Computed values

Task: estimate the PBE result for Ta4Fe5Si3 [Amm2].
Answer: formation enthalpy -0.53 eV atom⁻¹

Q: What does r²SCAN give for CaSc2ThO6 [Pmn21]?
A: The calculated energy gap is 4.68 eV.

Task: estimate the r²SCAN result for LuAuIn [F-43m].
Answer: V/N 24.4 Å^3/atom

When TiO2 (P42/mnm) is measured, the volume is 10.41 Å³/atom (diffraction).
Task: estimate the HSE06 result for TiO2 [I4/mmm].
Answer: V/N 17.3 Å^3/atom

Q: What does PBE give for KBiF6 [Fm-3m]?
A: The formation enthalpy is -2.21 eV atom⁻¹.

Task: estimate the PBE result for orthorhombic perovskite NdLuO3.
Answer: formation enthalpy -3.39 eV atom⁻¹

Task: estimate the r2SCAN+U result for NiMnIn2O6 [P21/c].
Answer: compression modulus 194 GPa

Q: What does r2SCANh give for Lu3CuSiS7 [P63]?
A: The V/N is 22.8 Å^3/atom.